DFT results

Task: estimate the PBEsol result for Heusler LiPd$_2$Si.
Answer: mean density of states in a window of roughly ±0.2 eV centred on E$_F$ 0.420 states/eV per atom, avg. Fermi velocity v$_F$ 7.609 10⁵ m/s, polycrystalline shear modulus in the Voigt-Reuss-Hill approximation 46.77 GPa, polycrystalline Young's modulus (Hill) 127.8 GPa, elastic constant C$_{11}$ 184.9 GPa and elastic constant C$_{12}$ 146.7 GPa

Q: What does PBEsol give for YNiBC in P4/nmm?
A: The mean density of states in a window of roughly ±0.2 eV centred on E$_F$ is 0.193 states/eV per atom.

Q: What does revPBE+SOC give for Ta2RhAl5 in P4/mmm (on the lattice of W2RhAl5)?
A: The mean density of states in a window of roughly ±0.2 eV centred on E$_F$ is 0.522 states/eV per atom.

Task: estimate the LDA result for Nb$_2$HfC in P6$_3$/mmc.
Answer: mean density of states in a window of roughly ±0.2 eV centred on E$_F$ 0.999 states/eV per atom

Q: What does PBE give for NiAs-type PtSn in P6$_3$/mmc ((0001)-plane biaxial strain: -3.6%, cell clamped out of plane)?
A: The mean density of states in a window of roughly ±0.2 eV centred on E$_F$ is 0.342 states/eV per atom, the avg. Fermi velocity v$_F$ is 9.848 10⁵ m/s, the elastic strain energy is 52.41 meV per atom and the average in-plane stress (tensile positive) is -12.10 GPa.

Task: estimate the r2SCAN result for NbRu2Al in Fm-3m.
Answer: mean density of states in a window of roughly ±0.2 eV centred on E$_F$ 0.050 states/eV per atom

Task: estimate the PBE+D3 result for RbN2 in I4/mmm.
Answer: mean density of states in a window of roughly ±0.2 eV centred on E$_F$ 0.740 states/eV per atom, avg. Fermi velocity v$_F$ 3.014 10⁵ m/s, elastic constant C$_{11}$ 18.19 GPa, elastic constant C$_{12}$ 19.77 GPa, elastic constant C$_{13}$ 0.67 GPa and elastic constant C$_{33}$ 76.62 GPa

Task: estimate the PBEsol result for NaAlGa in P4/nmm.
Answer: mean density of states in a window of roughly ±0.2 eV centred on E$_F$ 0.381 states/eV per atom, free-carrier plasma energy averaged over all directions 5.083 eV, ω$_p$ (basal plane) 5.745 eV, bare c-axis plasma frequency ω$_p$,c 3.392 eV, bulk resistivity × MFP, directional mean 15.52 10⁻¹⁶ Ω m² and ρλ figure of merit for basal-plane transport 12.82 10⁻¹⁶ Ω m²

Q: What does PBEsol give for TiWRuCu in P4mm?
A: The mean density of states in a window of roughly ±0.2 eV centred on E$_F$ is 0.472 states/eV per atom, the avg. Fermi velocity v$_F$ is 3.701 10⁵ m/s, the polycrystalline shear modulus in the Voigt-Reuss-Hill approximation is 95.85 GPa, the polycrystalline Young's modulus (Hill) is 251.9 GPa, the elastic constant C$_{11}$ is 315.8 GPa and the elastic constant C$_{12}$ is 199.4 GPa.

Q: What does PBEsol give for cubic Laves phase YPt$_2$ (lattice fixed to that of YIr$_2$)?
A: The mean density of states in a window of roughly ±0.2 eV centred on E$_F$ is 0.525 states/eV per atom, the free-carrier plasma energy averaged over all directions is 3.769 eV and the bulk resistivity × MFP, directional mean is 16.90 10⁻¹⁶ Ω m².

Q: What does LDA give for NaCl-type cadmium(II) telluride?
A: The mean density of states in a window of roughly ±0.2 eV centred on E$_F$ is 0.451 states/eV per atom and the avg. Fermi velocity v$_F$ is 6.022 10⁵ m/s.

Q: What does PBEsol give for hcp cadmium metal (biaxial ε$_∥$ = -0.75%, (10$\bar{1}$0) plane) (remark: doubtful)?
A: The mean density of states in a window of roughly ±0.2 eV centred on E$_F$ is 0.220 states/eV per atom and the elastic strain energy is 0.927 meV per atom.

Task: estimate the LDA result for ZrAg$_2$Cd in Fm$\bar{3}$m.
Answer: mean density of states in a window of roughly ±0.2 eV centred on E$_F$ 0.360 states/eV per atom and avg. Fermi velocity v$_F$ 5.732 10⁵ m/s

Q: What does PW91 give for NaZnSb in P4/nmm (+1% biaxial strain in the (001) plane)?
A: The mean density of states in a window of roughly ±0.2 eV centred on E$_F$ is 0.120 states/eV per atom.

Task: estimate the r2SCAN result for Mo$_2$RhCu in P4mm.
Answer: mean density of states in a window of roughly ±0.2 eV centred on E$_F$ 1.171 states/eV per atom and avg. Fermi velocity v$_F$ 2.373 10⁵ m/s

Q: What does LDA give for antifluorite dimagnesium plumbide?
A: The mean density of states in a window of roughly ±0.2 eV centred on E$_F$ is 0.076 states/eV per atom.

Q: What does PBE give for CdIrSi$_3$ in I4mm?
A: The mean density of states in a window of roughly ±0.2 eV centred on E$_F$ is 0.384 states/eV per atom.

Task: estimate the r2SCAN result for TiNbMoAl$_5$ in P4/mmm.
Answer: mean density of states in a window of roughly ±0.2 eV centred on E$_F$ 0.499 states/eV per atom

Task: estimate the PBEsol result for HfNbTiN3 in I4mm.
Answer: mean density of states in a window of roughly ±0.2 eV centred on E$_F$ 0.376 states/eV per atom, free-carrier plasma energy averaged over all directions 7.409 eV, ω$_p$ (basal plane) 8.796 eV, bare c-axis plasma frequency ω$_p$,c 3.153 eV, bulk resistivity × MFP, directional mean 7.171 10⁻¹⁶ Ω m² and ρλ figure of merit for basal-plane transport 5.361 10⁻¹⁶ Ω m²

Task: estimate the LDA result for LaI in P63/mmc.
Answer: mean density of states in a window of roughly ±0.2 eV centred on E$_F$ 0.405 states/eV per atom and avg. Fermi velocity v$_F$ 4.090 10⁵ m/s

Task: estimate the PBE result for dibarium nitride (Ba$_2$N) in R$\bar{3}$m (biaxial ε$_∥$ = +2.4%, (0001) plane).
Answer: mean density of states in a window of roughly ±0.2 eV centred on E$_F$ 0.579 states/eV per atom and avg. Fermi velocity v$_F$ 2.891 10⁵ m/s

Task: estimate the r2SCAN result for alpha-ditantalum carbide in P$\bar{3}$m1.
Answer: mean density of states in a window of roughly ±0.2 eV centred on E$_F$ 0.226 states/eV per atom

Task: estimate the PBEsol result for C11b Hf$_2$Cu.
Answer: mean density of states in a window of roughly ±0.2 eV centred on E$_F$ 0.498 states/eV per atom, avg. Fermi velocity v$_F$ 4.200 10⁵ m/s, polycrystalline shear modulus in the Voigt-Reuss-Hill approximation 60.76 GPa, polycrystalline Young's modulus (Hill) 157.9 GPa, elastic constant C$_{11}$ 218.8 GPa and elastic constant C$_{12}$ 76.85 GPa

Task: estimate the optB86b-vdW result for fcc elemental silver.
Answer: mean density of states in a window of roughly ±0.2 eV centred on E$_F$ 0.266 states/eV per atom, avg. Fermi velocity v$_F$ 14.14 10⁵ m/s, free-carrier plasma energy averaged over all directions 9.165 eV and bulk resistivity × MFP, directional mean 8.440 10⁻¹⁶ Ω m²
Measurements on it find a plasma energy of 9.01 eV (Drude fit by eye to infrared optical constants).